Computed values

PET-MAD-S 1.6 (machine-learned potential) gives trigonal HfSiC2 (space group P3m1) a bulk modulus of 168 GPa.
GGA-PBEsol predicts that Li4I3Br (space group Pm-3m) has a bulk modulus of 24 GPa.
GGA-PBEsol gives 2H-zinc sulfide (+1.5% (0001) biaxial strain) a bulk modulus of 73 GPa. As measured, unstrained ZnS (P63mc) has a bulk modulus of 76 GPa (single crystal).
PET-OMAD-S (machine-learned potential) gives rhombohedral Li3Al2 (space group R-3m) a bulk modulus of 38 GPa.
GGA-PBEsol predicts that tetragonal magnesium germanium arsenide (space group I-42d) has a bulk modulus of 57 GPa.
GGA-PBE predicts that rock-salt calcium sulfide has a bulk modulus of 58 GPa. In experiments on it, the bulk modulus is 56.7 GPa (298 K, isothermal).
GGA-PBE predicts that alpha-calcium fluoride has a bulk modulus of 79 GPa. Experiment gives it a bulk modulus of 84.5 GPa (298 K, ultrasonic pulse superposition).
GGA-PBE predicts that cubic potassium hydride (space group Fm-3m) has a bulk modulus of 14 GPa. Measurements on KH (Fm-3m) find a bulk modulus of 15.6 GPa (powder, high-pressure X-ray diffraction).
EAM (force field) predicts that cubic Ag3Pb (space group Pm-3m) has a bulk modulus of 78 GPa.
GGA-PBEsol gives TiIr3 (space group I4/mmm) a bulk modulus of 321 GPa.
PET-OMAD-S (machine-learned potential) predicts that defect chalcopyrite zinc indium selenide has a bulk modulus of 33 GPa.
PET-OMat-S (machine-learned potential) predicts that dhcp gold has a bulk modulus of 132 GPa. In the lab, Au (Fm-3m) shows a bulk modulus of 171 GPa.
LDA gives rhombohedral RbYS2 (space group R-3m) a bulk modulus of 52 GPa.
GGA-PBEsol predicts that trigonal zinc silicon nitride (space group P3m1) (-2% (0001) biaxial strain) has a bulk modulus of 208 GPa.
PET-OMAD-S (machine-learned potential) gives tetragonal Ga2NAs (space group P-4m2) a bulk modulus of 104 GPa.
GGA-PBEsol predicts that monoclinic NaInSe2 (space group C2/m) has a bulk modulus of 42 GPa.
GGA-PBEsol gives L10 PdAg a bulk modulus of 158 GPa.
GGA-PBEsol predicts that hcp tin has a bulk modulus of 55 GPa. When Sn (I41/amd) is measured, the bulk modulus is 52 GPa (polycrystal, annealed, commercial purity).
GGA-PBEsol predicts that cubic lead fluoride (space group Fm-3m) has a bulk modulus of 77 GPa. Experiment gives PbF2 (Fm-3m) a bulk modulus of 60.17 GPa (fluorite, single crystal, 298 K, adiabatic, resonance).
GGA-PBEsol gives cristobalite-type boron arsenate a bulk modulus of 52 GPa. When it is measured, the bulk modulus is 49 GPa (powder, high-pressure X-ray diffraction).
GGA-PBEsol gives rock-salt RbBr (space group Fm-3m) (at 3 GPa) a bulk modulus of 28 GPa. In experiments on RbBr (rocksalt, Fm-3m) at ambient pressure, the bulk modulus is 13.23 GPa (298 K, isothermal, from compiled elastic constants).
PET-OMAD-S (machine-learned potential) predicts that silver subfluoride (Ag2F) (space group P-3m1) has a bulk modulus of 102 GPa.
GGA-PBEsol predicts that 2H-copper indium oxide has a bulk modulus of 135 GPa.
GGA-PBEsol predicts that cubic aluminum phosphide (-4.5% (001) biaxial strain) has a bulk modulus of 104 GPa. In the lab, unstrained AlP (F-43m) shows a bulk modulus of 95 GPa.